Calculated properties

HISS run on Au2 In1 Mn1 (Pmmm) finished: total magnetic moment per atom = 0.00 μB per atom
PET-OMAD-S (machine-learned potential) run on ZrZn2Sb (I-4m2) finished: lowest zone-center optical phonon frequency (negative if imaginary) = 71.10 1/cm
SevenNet-l3i5+D3(BJ) (machine-learned potential) run on C4H16Cl4FeN2 (P21/c) (remark: without LO-TO splitting) finished: highest optical phonon frequency at Γ = 3197 1/cm
optB88-vdW run on C1 K1 N1 O1 (R3m) finished: lowest zone-center optical phonon frequency (negative if imaginary) = 144.5 1/cm
G0W0+BSE run on BiF3 (bismuth(III) fluoride) (Cmcm) finished: median energy of optical excitations = 8.307 eV
mBEEF run on As4 Be1 Mg1 Si2 (I-4), -3% biaxial strain in the (001) plane finished: hole effective mass (harmonic mean over directions) = 0.292 m₀, E(ε) − E(0) = 15.48 meV atom⁻¹, ⟨σ∥⟩ (tension positive) = -4.047 GPa
HSE06 run on Bi1 Li1 Mn1 (P4/nmm) finished: CBM effective mass = 0.41 m₀
r2SCAN run on ordered SnS0.5Se1.25Te0.25 (P3m1) finished: D(E) averaged from about 0.4 eV below to about 0.4 eV above EF = 0.142 states/eV per atom
PBEsol run on Ag1 Au1 O2 Sn1 (C2/c) finished: lowest zone-center optical phonon frequency (negative if imaginary) = 19.18 1/cm
HSE06 run on As1 Cl4 Rb1 (C2) finished: calculated energy gap = 4.11 eV
WC run on Ca3Mn2N4 (C2/m), spins ferromagnetic (remark: doubtful: it includes the strain energy of another functional's geometry) finished: formation enthalpy = -1.07 eV atom⁻¹
SevenNet-l3i5 (machine-learned potential) run on Co2 Nb3 Ru1 Si3 (P3m1) finished: lowest zone-center optical phonon frequency (negative if imaginary) = 85.80 1/cm
PBEsol run on C3 N2 Sc6 (R-3m) finished: K0 = 125 GPa
PET-OMat-S (machine-learned potential) run on Ni4BiSn2Sb (I4/mmm) finished: atomic volume = 18.6 Å^3/atom
AM05 run on Mo3 Sb2 V3 (R32) finished: D(E) averaged from about 0.2 eV below to about 0.2 eV above EF = 0.645 states/eV per atom
PBEsol run on Gd2Pd6In (P-3m1), +0.75% uniaxial strain along [0001] (remark: doubtful) finished: D(E) averaged from about 0.2 eV below to about 0.2 eV above EF = 0.387 states/eV per atom
HSE06 run on Br1 I3 K2 Sn1 (I4mm) finished: calculated smallest valence-to-conduction band gap at the same k-point = 1.321 eV
vdW-DF-cx run on Ca3 O7 V2 (I4/mmm) finished: D(E) averaged from about 0.4 eV below to about 0.4 eV above EF = 0.286 states/eV per atom
PBEsol run on Fe2 Mn3 Pd1 (P3m1), on the lattice of Mn3Fe2Ni finished: C13 = 187.6 GPa, C33 = 616.7 GPa, C44 = 130.8 GPa, largest local spin magnetic moment μ_spin = 0.921 μ_B, Poisson's ratio νH in the Hill approximation = 0.299, polycrystalline longitudinal sound velocity = 7.562 km/s
MACE-MPA-0 (machine-learned potential) run on Al4 Co1 Mn3 (P4/mmm) finished: formation enthalpy = -0.38 eV atom⁻¹
RPA@PBEsol run on Cr3Ge (Fm-3m) (remark: doubtful: it includes the strain energy of another functional's geometry) finished: formation enthalpy = 0.03 eV atom⁻¹
HSE06 run on Ca2SnO4 (Fddd) finished: calculated energy gap = 4.01 eV [measured: Ca2SnO4 (Pbam): band gap = 5.05 eV]
r2SCAN+rVV10 run on Fe3 Ni1 (R-3m) finished: total magnetic moment per atom = 2.25 μB per atom
PBEsol run on Co1 Ta2 (I4/mcm), +1.5% uniaxial strain along [110] finished: E(ε) − E(0) = 2.086 meV atom⁻¹, tension-positive uniaxial stress = 2.897 GPa
r2SCAN+rVV10 run on PbSnO3 (lead metastannate) (Pm-3m), on the lattice of PbTiO3 finished: calculated energy gap = 3.46 eV [measured: unstrained PbSnO3 (Fd-3m): band gap = 2.8 eV (powder, UV-vis diffuse reflectance)]
WC run on Ag5 Eu4 Sr1 (P4/mmm) finished: total magnetic moment per atom = 2.85 μB per atom
MS1 run on TiNb15 (Pm-3m), +2.4% biaxial strain in the (110) plane finished: calculated energy gap = 0.00 eV
r2SCAN run on Au1 Ga1 Zr1 (P-6m2) finished: atomic volume = 18.5 Å^3/atom
PBEsol+DMFT run on Ti4Co2AgIn4 (P2/m) finished: maximum long-time d-shell magnetic moment in the paramagnetic phase = 0.199 μ_B, instantaneous d-shell moment (maximum over sites) = 1.656 μ_B, effective mass enhancement = 1.233
r2SCAN run on ordered PbS0.4Se0.2Te0.4 (I4mm), at 1.5 GPa finished: calculated smallest valence-to-conduction band gap at the same k-point = 0.653 eV
r2SCAN run on ordered In0.2Al0.8P0.8As0.2 (I-4) finished: C13 = 62.39 GPa, C33 = 125.9 GPa, C44 = 61.20 GPa, Poisson's ratio νH in the Hill approximation = 0.263, theoretical Vickers hardness (Hv, empirical model) = 7.088 GPa, polycrystalline longitudinal sound velocity = 6.753 km/s
r2SCAN run on Ge2 Ir1 Y1 (Cmcm), at 9 GPa finished: maximum first-shell Y–neighbour separation r_max = 3.680 Å, relative volume variation = -6.260 %